DFT results

Al3 Ni1 Ti12 in P4/mmm, No. 123, Cd_Al center (site 2 of 2), substitution level 1/6 by HISS -> average DOS within approximately ±0.4 eV of the Fermi level 0.783 states/eV per atom
Ir1 Pt1 Sn4 Sr2 in Amm2, No. 38 by DFT-PBEsol -> atomic volume 24 Å³/atom
As2 Ga2 In5 P5 in Imm2, No. 44, Sb_As center (next to 4 In), substitution level 1/4 by DFT (r2SCAN) -> calculated widest band gap in the vicinity of the Fermi level 0.582 eV, calculated occupied-unoccupied gap 0.582 eV
C8 Nb1 Ta4 V3 in Pmm2, No. 25, v_C× center (site 3 of 6), 32-atom supercell, referenced to the pure elements by hybrid DFT (HSE06) (remark: doubtful: it includes the strain energy of another functional's geometry) -> defect formation enthalpy ΔH_f 0.0 eV
Pb4 Se4 Sn1 Te1 in Cm, No. 8 by HSE12s -> calculated E_g 0.6 eV [measured: Pb4 Se4 Sn1 Te1 (alloy, Fm-3m): band gap = 0.14 eV (300 K, handbook value)]
C2 Ti1 V1, (11-20)-cut slab, thickness ≈ 7 Å, indices referred to the ordered cell, W substituted for the outermost V by DFT (r2SCAN) -> work function Φ 4.1 eV
Ru1 V3 in Cmcm, No. 63, Ta_V center (site 1 of 2), doped with 16.7% tantalum by hybrid DFT (HSE06) -> average DOS within approximately ±0.4 eV of the Fermi level 0.468 states/eV per atom
Mg1 O4 V2 in Imma, No. 74 by optB88-vdW -> average DOS within approximately ±0.4 eV of the Fermi level 0.417 states/eV per atom, degree of spin polarisation around E_F 92.55 %, largest local magnetic moment (spin contribution) 2.013 Bohr magnetons [measured: Mg1 O4 V2 (tetragonally distorted spinel, I-4m2): ordered moment = 0.47 μB (for V, neutron diffraction)]
In1 N1 Ti2, (11-20)-cut slab, thickness ≈ 9 Å, indices referred to the ordered cell, Tl substituted for the outermost In by DFT-PBEsol -> work function Φ 3.7 eV
BaY2Ag3, (110) film, about 8 Å thick (on the ordered crystal's own axes), with Ca for the outermost Ba by DFT-PBEsol -> mean nearest-neighbour (NN) spacing 3.021 angstrom, z_max − z_min of the atomic positions 5.240 angstrom, distance from a substituted site to the nearest host atom in the film 3.411 angstrom
Pt9ZnSn2 in P4/mmm, Pb substituting for Sn, 1 in 8 by optB88-vdW -> average DOS within approximately ±0.4 eV of the Fermi level 0.544 states/eV per atom
Ti2In in Cmcm, Mg substituting for In, 1 in 12 by optPBE-vdW (remark: doubtful: it includes the strain energy of another functional's geometry) -> energy of substitution 0.8 eV
Mn3 Rh1, (111)-cut slab, approximately 8 Å thick, with Ir on the outermost Mn sites by DFT-PBEsol (remark: doubtful) -> average DOS within approximately ±0.2 eV of the Fermi level 1.221 states/eV per atom
Cd4 N1 O15 Sn8 Zn4 in Cm, No. 8 by optPBE-vdW (remark: doubtful) -> largest local magnetic moment (spin contribution) 0.060 Bohr magnetons
Al2 C2 Mo1 Nb3 in P3m1, No. 156 by r2SCAN+SOC -> average DOS within approximately ±0.2 eV of the Fermi level 0.374 states/eV per atom
N4 V1 W3 in Pmm2, No. 25, Bi_W center (site 1 of 3), substitution level 1/12 by r2SCAN+SOC -> average DOS within approximately ±0.4 eV of the Fermi level 0.469 states/eV per atom
VGaO2 in R-3m by DFT (r2SCAN) -> calculated E_g 0.0 eV
MgO2 in Pa-3, Ca substituting for Mg, 1 in 16 by MN12-SX -> calculated widest band gap in the vicinity of the Fermi level 6.660 eV, calculated occupied-unoccupied gap 6.660 eV [measured: MgO2 (Pa-3): optical gap = 4.41 eV (nanostructure, UV-Vis absorption)]
Hf1 O4 V1 in P2/c, No. 13, (010) surface plane, 15.3 Å slab by DFT-PBEsol -> total magnetic moment per atom 0.2 μB per atom
S6 Y5 in C2/m, No. 12 by DFT (r2SCAN) -> calculated density 4.212 g/cm^3, mean nearest-neighbour (NN) spacing 2.743 angstrom, lattice constant a 6.761 angstrom, lattice parameter b 11.70 angstrom, c-axis lattice parameter 6.737 angstrom, angle between the a and c axes of the conventional cell 109.5 °
Mn2AuN in R-3m by PBEsol+SOC -> calculated E_g 0.0 eV
Al3 Au2 Hf3 Rh1 in P-62m, No. 189, (10-10) surface plane, 5.8 Å slab by DFT (r2SCAN) -> average DOS within approximately ±0.2 eV of the Fermi level 0.736 states/eV per atom
Ag1 Sb1 Se1 in Pnma, No. 62, (010) surface plane, 6.4 Å slab by DFT (r2SCAN) -> calculated E_g 1.0 eV
Ag1 Gd1 Si1 in P-62m, No. 189 by DFT-PBEsol -> lattice constant a 6.982 angstrom, c-axis lattice parameter 4.191 angstrom, calculated density 8.256 g/cm^3, mean nearest-neighbour (NN) spacing 2.763 angstrom, shortest interatomic distance d_min 2.675 angstrom